ZrSi2O6 (C2) (+3.6% uniaxial strain along [010]) was studied in PET-MAD-S 1.6 (machine-learned potential), where its cell volume per atom equals 16.1 Å^3/atom.
demicheleite-(Cl) (bismuth sulfochloride) (-1% equibiaxial strain in (001)) was studied in r2SCAN+D3(BJ), where its harmonic mean of the directional hole effective masses equals 0.817 mₑ, its E_strained − E_unstrained equals 0.635 meV atom⁻¹ and its mean biaxial stress (tension positive) equals -0.383 GPa.
Experimentally, unstrained PbTiO3 (tetragonal, P4mm) has a highest zone-centre phonon of 794 cm⁻¹ (single crystal, A1(LO3) mode, Raman). Within GGA-PBE, tetragonal PTO (P4mm, no. 99) (ε_[100] = +1.2%, uniaxial) (remark: without LO-TO splitting) is found to have a highest optical phonon frequency at Γ of 748 cm⁻¹.
Nb2WMoSe8 (Pmm2, no. 25) was studied in r²SCAN, where its average DOS within approximately ±0.4 eV of the Fermi level equals 0.476 states/eV per atom.
manganese phosphorus triselenide (R-3, no. 148) (under +3% shear between [11-20] and [1-100]) was studied in rev-vdW-DF2, where its mean nearest-neighbour (NN) spacing equals 2.313 angstrom, its shortest center-to-vertex distance in the P coordination polyhedron equals 2.219 angstrom and its longest P bond length in the first coordination shell equals 2.237 angstrom.
Experiment gives TiC (Fm-3m) a bulk modulus of 242 GPa (NaCl structure, from elastic constants). Within SevenNet-0 (machine-learned potential), rocksalt titanium carbide (Fm-3m, no. 225) is found to have a bulk modulus of 272 GPa.
An atomically thin sheet of ordered Sn0.5Ge0.5S was studied in PBE0@PBE, where its valence band maximum below the vacuum level equals 5.39 eV.
InGa3S4 (P3m1) was studied in r2SCAN+D3(BJ), where its harmonic mean of the directional hole effective masses equals 0.462 mₑ.
In experiments on Ni (fcc, Fm-3m), the ordered moment is 0.6 μB (for Ni, 0 K, neutron diffraction), the Poisson's ratio is 0.3 and the longitudinal speed of sound is 5810 m/s (293 K). hcp nickel (P63/mmc, no. 194) was studied in GGA-PBE, where its c13 equals 122.7 GPa, its c33 equals 335.1 GPa, its c44 equals 56.42 GPa, its maximum atom-resolved spin moment equals 0.621 μ_B, its Poisson's ratio (Hill) equals 0.324 and its polycrystalline P-wave velocity equals 5.782 km/s.
Within GGA-PBE, an atomically thin sheet of GaSbBr6 is found to have an EA of 4.50 eV.
Within MACE-MPA-0 (machine-learned potential), ordered Hf0.8Zr0.2N (R-3m, no. 166) (ε_[11-20] = +1%, uniaxial) is found to have an E_strained − E_unstrained of 1.097 meV atom⁻¹ and a stress along the uniaxial loading direction (positive for tension) of 2.991 GPa.
In the lab, ZrSi (Cmcm) shows a volume of 17.49 Å³/atom (diffraction). ZrSi (Cmmm) was studied in GGA-PBE, where its cell volume per atom equals 18.2 Å^3/atom.